Calculated properties

NbTi$_{5}$C$_{2}$N$_{2}$ in #5, ε$_{biax}$ = -1% in the (001) plane | PET-OMat-S (machine-learned potential) | volume: 11.7 Å^3/atom
LuPdZnAl in #216 | MACE-MPA-0 (machine-learned potential) | volume: 17.6 Å^3/atom
VMoN2 in P4/mmm, at 3 GPa | GGA-PBE | volume: 9.6 Å^3/atom
RuPdGe in P4/nmm | GGA-PBEsol | volume: 15.0 Å^3/atom
Ti2NbCo8Cu in Pmm2, +2% biaxial strain in the (001) plane | r2SCAN meta-GGA | volume: 12.0 Å^3/atom
CdSeO4 in Cmcm, +2.25% uniaxial strain along [100] | r2SCAN meta-GGA | volume: 14.4 Å^3/atom
LaMnAu$_{2}$ in #123 | GGA-PBEsol | volume: 20.0 Å^3/atom
Hf3GeO8 in Cm | GGA-PBEsol | volume: 13.0 Å^3/atom
ScInN$_{2}$ in #166 | PET-MAD-S 1.6 (machine-learned potential) | volume: 11.9 Å^3/atom
GaB$_{5}$P$_{3}$As$_{3}$ in #156, +0.5% [0001] uniaxial strain | GGA-PBEsol | volume: 13.8 Å^3/atom
Pb3Sn2TiO9 in Pm, +0.8% biaxial strain in the (001) plane | GGA-PBEsol | volume: 13.5 Å^3/atom
NaAg4Br5 in C2/m | GGA-PBE | volume: 25.3 Å^3/atom
BiAs in P63/mmc | revPBE | volume: 28.5 Å^3/atom
Ti$_{3}$Mo$_{3}$Cu$_{7}$ in #160 | r2SCAN meta-GGA | volume: 13.4 Å^3/atom
Ga$_{6}$AlAs$_{7}$ in #160, +1.5% [1-100] uniaxial strain | PET-OMAD-S (machine-learned potential) | volume: 22.9 Å^3/atom
SiO$_{2}$ in #5, ε$_{biax}$ = -2% in the (001) plane | GGA-PBE | volume: 17.1 Å^3/atom; vs lab value: unstrained SiO2 (P3221): volume = 12.55 Å³/atom (diffraction)
CdHgSe2 in P3m1, -3% biaxial strain in the (11-20) plane | PBE+D3 | volume: 28.7 Å^3/atom
Sn3Ge3Si4 in Imm2, +1.5% biaxial strain in the (001) plane | GFN1-xTB (tight binding) | volume: 25.9 Å^3/atom
Ba$_{2}$YInSe$_{5}$ in #36 | r2SCAN meta-GGA | volume: 30.4 Å^3/atom; vs lab value: volume = 29.37 Å³/atom (153 K, diffraction)
LaSF in P4/nmm | PET-MAD-S 1.6 (machine-learned potential) | volume: 19.1 Å^3/atom; vs lab value: volume = 19.09 Å³/atom (diffraction)
Sn2S3Se in P-6m2 | PBE+D3(BJ) | volume: 22.3 Å^3/atom
MnFe$_{4}$Ni$_{5}$ in #10 | MEAM (force field) | volume: 11.5 Å^3/atom
cinnabar HgTe, ε$_{biax}$ = +1% in the (0001) plane | SevenNet-0 (machine-learned potential) | volume: 33.5 Å^3/atom; vs lab value: unstrained HgTe (F-43m): volume = 33.50 Å³/atom (diffraction)
ZrHf$_{3}$Si$_{4}$ in #7 | MACE-MPA-0 (machine-learned potential) | volume: 17.2 Å^3/atom
SnGe$_{5}$ in #156, at 6 gigapascals | TPSS | volume: 23.6 Å^3/atom
ZrWSe4 in P2/m | GFN1-xTB (tight binding) (remark: doubtful: it relaxed to a cell whose proportions differ from the given one's by over 8%) | volume: 21.1 Å^3/atom
LiCuIn2 in F-43m | GGA-PBEsol | volume: 18.1 Å^3/atom
NbS$_{2}$Cl$_{2}$ in #12, -1.2% [001] uniaxial strain | PBE+D3(BJ) | volume: 21.0 Å^3/atom; vs lab value: unstrained NbS2Cl2 (C2/m): volume = 21.90 Å³/atom (diffraction)
t-Se | PBE+D3(BJ) | volume: 24.4 Å^3/atom; vs lab value: volume = 27.26 Å³/atom (diffraction)
Fe3NiB4 in Pm | GGA-PBEsol | volume: 7.7 Å^3/atom
Ag$_{2}$Se in #225, ε$_{biax}$ = -2.4% in the (001) plane | GGA-PBEsol | volume: 21.4 Å^3/atom; vs lab value: unstrained Ag2Se (P212121): volume = 19.80 Å³/atom (diffraction)
RuCo$_{5}$ in #12 | PET-OMat-S (machine-learned potential) | volume: 11.4 Å^3/atom